Simulation summary

orthorhombic Cr1 Cu1 Mg2 Se4 (#65) by r2SCAN+rVV10 -> average volume per atom 18.8 Å3/atom
tetragonal Ag1 Lu1 Rb1 Te4 (#129) by r2SCAN+rVV10 -> average volume per atom 30.4 Å3/atom
tetragonal F4 Rb1 W1 (#127) by r2SCAN meta-GGA -> average volume per atom 17.3 Å3/atom
LiOH (P4/nmm) by optB86b-vdW -> average volume per atom 8.9 Å3/atom; vs experiment: volume = 9.08 Å³/atom (diffraction)
rhombohedral Ba1 Pb4 Sb2 Te3 (#166) by optB86b-vdW -> average volume per atom 34.9 Å3/atom
tetragonal Cr1 O6 Sr2 Ta1 (#87) by r2SCAN meta-GGA -> average volume per atom 12.2 Å3/atom
K5Mo3Re8O31 (Amm2) by r2SCAN meta-GGA -> average volume per atom 12.3 Å3/atom
triclinic Ga1 Rb1 S6 Sn2 (#1) by r2SCAN+rVV10 -> average volume per atom 26.4 Å3/atom
tetragonal F8 Re1 Sn1 (#123) by r2SCAN+rVV10 -> average volume per atom 12.3 Å3/atom
monoclinic Cs1 Te2 V1 (#12) by r2SCAN+rVV10 -> average volume per atom 38.2 Å3/atom
2H delafossite AuAlO2 by GGA-PBE -> average volume per atom 11.5 Å3/atom
tetragonal Ge1 Te5 Tl2 (#140), spin polarisation off by r2SCAN+rVV10 -> average volume per atom 32.5 Å3/atom